Calculated properties

ordered Ga0.5Al0.5Sb [Pmn21] by MACE-MPA-0+D3(BJ) (machine-learned potential) -> formation energy -0.10 eV per atom
PbSiGe [Cm] by SevenNet-0 (machine-learned potential) (remark: doubtful: it relaxed to a cell whose proportions differ from the given one's by over 8%) -> formation energy 0.27 eV per atom
Ge7C [P3m1] by WC (remark: doubtful: it includes the strain energy of another functional's geometry) -> formation energy 0.35 eV per atom
In5NP3As [Cm] by GGA-PBE -> formation energy -0.10 eV per atom
VWSi [I4mm] by PET-OMat-S (machine-learned potential) -> formation energy -0.22 eV per atom
SnTiCa2O6 [P4/mmm] by LAK (remark: doubtful: it includes the strain energy of another functional's geometry) -> formation energy -2.91 eV per atom
Al3B5As8 [Cm] by DFT-LDA -> formation energy 0.06 eV per atom
PdPtFe2 [Pmmm] by DFT-LDA -> formation energy -0.06 eV per atom
PbHgSe2 [P-6m2] by DFT-LDA (remark: doubtful: it includes the strain energy of another functional's geometry) -> formation energy -0.10 eV per atom
Pb2HgSe3 [Immm] by GGA-PBE -> formation energy -0.38 eV per atom
Nb3Hf2C5 [R-3m] by MACE-MPA-0 (machine-learned potential) -> formation energy -0.76 eV per atom
Ga4ZnCdO8 [F-43m] by GGA-PBEsol -> formation energy -1.78 eV per atom
Mn2SrBaO6 [P-6m2], FM state by GGA-PBE -> formation energy -2.25 eV per atom
PtBaSb [P-6m2] by RPBE (remark: doubtful: it includes the strain energy of another functional's geometry) -> formation energy -0.90 eV per atom
D023 hafnium trialuminide by r2SCAN meta-GGA (remark: doubtful: it includes the strain energy of another functional's geometry) -> formation energy -0.44 eV per atom [observed: formation enthalpy -148 kJ/mol (powder, 300 K, high-temperature direct drop calorimetry)]
AsTaCl8 [P2] by PBE+D3(BJ) -> formation energy -1.18 eV per atom
Zr5Te4 [I4/m] by r2SCAN meta-GGA -> formation energy -0.97 eV per atom
ordered Na0.5Li0.5Te [P3m1] by SevenNet-l3i5 (machine-learned potential) -> formation energy -0.68 eV per atom
TiSnS4 [P3m1] by r2SCAN+D3(BJ) -> formation energy -1.05 eV per atom
ZrPtSi [Pnma] by GGA-PBEsol -> formation energy -1.24 eV per atom
FeMn12La [Fm-3c] by GGA-PBE -> formation energy 0.12 eV per atom
VHfSi2 [Pmmm] by GGA-PBEsol -> formation energy -0.39 eV per atom
ordered W0.5Mo0.5S2, two-dimensional (2D) nanosheet by GGA-PBEsol (remark: doubtful: it includes the strain energy of another functional's geometry) -> formation energy -0.94 eV per atom
NbCoF6 [P42/mcm] by PBE+U -> formation energy -2.84 eV per atom
AlGaAsSb [P3m1] by MACE-MPA-0 (machine-learned potential) -> formation energy -0.27 eV per atom
PtOS [Cmmm] by GGA-PBEsol -> formation energy -0.29 eV per atom
MgPbSb4O12 [P-31m] by SevenNet-l3i5 (machine-learned potential) -> formation energy -1.57 eV per atom
NaCuI2O6 [Pc] by MACE-MPA-0 (machine-learned potential) -> formation energy -0.81 eV per atom
BaTiO2S [P4/mmm] by GGA-PBEsol -> formation energy -2.47 eV per atom
Li2NF [P-6m2] by GGA-PBE (remark: doubtful: it includes the strain energy of another functional's geometry) -> formation energy -1.57 eV per atom
ordered AlP0.4As0.6 [Imm2] by r2SCAN meta-GGA -> formation energy -0.67 eV per atom
Ni3Co3Li2C2 [P-4m2] by GGA-PBEsol -> formation energy -0.03 eV per atom